{"compound": "monoclinic AsNO", "space_group": "Cc", "system": "on the lattice of PNO", "method": "DSH", "calculated min. direct gap [eV]": 6.615}
{"compound": "monoclinic yttrium digermanate", "space_group": "C2/m", "system": "-1% biaxial strain in the (001) plane", "method": "DFT (LDA)", "atomic volume [Å³ per atom]": 13.3, "lab value": "unstrained Y2Ge2O7 (P43212): volume 13.01 Å³/atom (295 K, diffraction)"}
{"compound": "rhombohedral CaLaNO", "space_group": "R3m", "method": "DFT-r2SCAN", "electron band mass [m_0]": 0.63}
{"compound": "Mg2Ru2P", "space_group": "P4/mbm", "method": "DFT-PBEsol", "formation enthalpy [eV atom⁻¹]": -0.41}